Crystal & Space group & Method & Result & measured \\
\hline
triclinic La3ThW6O24 & P1 & HSE06 & atomic volume 15.1 Å³/atom & - \\
ε-Cu3Sn & Cmcm & r2SCAN & G 46 GPa; elastic modulus 123 GPa & Cu3Sn (Pmmn): shear modulus 41.69 GPa (293 K, from Young's modulus and Poisson's ratio measured in compression), Young's modulus 108.3 GPa (293 K, static compression test) \\